DFT results

With GFN1-xTB (tight binding), we obtain for HfSi5N8 (space group No. 82) (uniaxial strain ε = +1.6% along [001]) an E(ε) − E(0) of 1.225 meV per atom and a uniaxial stress (+ tensile, − compressive) of 2.249 GPa.

Calculations on a two-dimensional (2D) nanosheet of NiClI with WC yield a net spin moment of 0.66 Bohr magnetons per atom.

Calculations on In3Ga2Al2As7 (space group R3m) (+1% biaxial strain in the (0001) plane) with DFT (PBEsol) yield a unit-cell parameter a of 4.178 Å, a length of lattice vector c of 70.66 Å, a density ρ of 4.954 g/cm³, an average nearest-neighbor distance ⟨d_NN⟩ of 2.505 Å, a minimum distance from Ga to its nearest neighbors of 2.450 Å and a maximum distance from Ga to its first-shell neighbors of 2.527 Å.

Calculations on Li2SbNbO6 (space group R-3) with MACE-MPA-0 (machine-learned potential) yield a C44 of 102.4 GPa, a Poisson's ratio from the Hill-averaged bulk and shear moduli of 0.218, a longitudinal acoustic velocity (polycrystalline average) of 7.201 km s⁻¹, an aggregate shear-wave velocity V_S of 4.322 km s⁻¹ and a θ_D^el of 640.2 K.

With MACE-MPA-0 (machine-learned potential), we obtain for YGaO3 (yttrium gallium oxide) (space group No. 161) a B_0 of 122 GPa.

Calculations on the Ta-Mo compound TaMo (space group No. 65) with rev-vdW-DF2 yield a calculated energy gap of 0.00 eV.

With DFT (PBE), we obtain for RbPbBr2I (space group No. 123) a unit-cell parameter a of 5.962 Å, a length of lattice vector c of 6.434 Å, a density ρ of 4.207 g/cm³ and an average nearest-neighbor distance ⟨d_NN⟩ of 3.275 Å.

Calculations on NaSb (sodium antimonide) (space group No. 14) (-1.6% (100) biaxial strain) with r2SCAN meta-GGA yield an average volume per atom of 29.2 Å^3/atom. Measurements on unstrained NaSb (P21/c) find a volume of 29.80 Å³/atom (diffraction).

With DFT-LDA, we obtain for rutile MgF2 (space group P42/mnm) a ΔE_f of -3.77 eV per atom. Measurements on it find a formation enthalpy of -1102 kJ/mol (sellaite, 298 K).

Calculations on Sc2InAl2N5 (scandium indium aluminum nitride) (space group No. 166) with PET-MAD-S 1.6+D3(BJ) (machine-learned potential) (remark: without LO-TO splitting) yield a maximum zone-center phonon frequency (no LO-TO splitting) of 737 cm-1.

Calculations on cubic perovskite LaAlO3 with DFT (PBEsol) yield an average volume per atom of 10.8 Å^3/atom. In the lab, it shows a volume of 11.11 Å³/atom (diffraction).

Calculations on L12 NbZn3 (space group No. 221) with SevenNet-l3i5 (machine-learned potential) yield an isotropic shear modulus μ (Hill approximation) of 42.03 GPa, a Young's modulus (Voigt–Reuss–Hill average) of 113.7 GPa, a C11 of 163.8 GPa, a C12 of 111.2 GPa, a C44 of 57.52 GPa and a Poisson's ratio from the Hill-averaged bulk and shear moduli of 0.353.

With DFT (PBEsol), we obtain for a sheet of WMoS4 (+3% uniaxial strain in its plane, at right angles to a shortest lattice vector) an in-plane lateral strain of -0.593 %.

With GW (G0W0 from LDA), we obtain for rhombohedral BaTiO3 (space group R3m) (+1.2% biaxial strain in the (0001) plane) a calculated direct gap E_g,dir of 4.813 eV. In the lab, unstrained BaTiO3 (tetragonal, P4mm) shows a smallest direct gap of 3.13 eV (single crystal, 298 K, from k^2 extrapolation, optical absorption edge).

With DFT (PBE), we obtain for a two-dimensional (2D) nanosheet of GeS (biaxially strained in plane by -1%) an average nearest-neighbor distance ⟨d_NN⟩ of 2.425 Å, a height difference Δz between the highest and lowest atoms of 2.568 Å, a minimum distance from S to its nearest neighbors of 2.425 Å and a maximum distance from S to its first-shell neighbors of 2.461 Å.

Calculations on HgZnSeTe (space group No. 160) (-3% equibiaxial strain in (10-10), other strain components zero) with SevenNet-l3i5 (machine-learned potential) (remark: without LO-TO splitting) yield a maximum zone-center phonon frequency (no LO-TO splitting) of 181 cm-1.

With DFT (PBEsol), we obtain for ZrSi2O6 (space group No. 21) (at 3 GPa) an electron effective mass of 0.59 m_e.

With DFT (PBEsol), we obtain for HfSnO4 (hafnium tin oxide) (space group No. 14) a softest optical mode frequency at q = 0 (negative if unstable) of 86.85 cm-1, a mean clamped-ion dielectric constant of 4.587 and a directionally averaged long-wavelength refractive index of 2.142.

Calculations on chalcopyrite CuGaSe2 (+2.4% (001) biaxial strain) with r2SCAN meta-GGA yield an E(ε) − E(0) of 6.308 meV per atom and a mean in-plane stress σ_∥ (positive = tensile) of 1.913 GPa.

Calculations on FeOF (space group Pmn21) (-2.4% biaxial strain in the (001) plane) with r2SCAN meta-GGA yield a maximum local spin moment of 3.969 μB and a mean in-plane stress σ_∥ (positive = tensile) of -4.592 GPa. Measurements on unstrained FeOF (P42/mnm) find an ordered moment of 4.8 μB (for Fe, 4.2 K).

Calculations on the Mn-Fe-Ni compound MnFe2Ni3 (space group No. 123) with MEAM (force field) yield an isotropic shear modulus μ (Hill approximation) of 68.02 GPa, a Young's modulus (Voigt–Reuss–Hill average) of 180.4 GPa, a C11 of 315.9 GPa, a C12 of 84.17 GPa, a C13 of 114.8 GPa and a C33 of 296.1 GPa.

Calculations on ScAlO3 (scandium aluminum oxide) (space group No. 8) (+2% equibiaxial strain in (100), other strain components zero) with DFT (PBE) yield a calculated energy gap of 3.79 eV.

Calculations on Hf3TiO8 (space group Immm) (+2.25% biaxial strain in the (001) plane) with DFT (PBEsol) (remark: doubtful) yield an E(ε) − E(0) of 20.81 meV per atom.

Calculations on SbTaO4 (space group Cmmm) with MACE-MPA-0 (machine-learned potential) yield a softest optical mode frequency at q = 0 (negative if unstable) of -133.2 cm-1.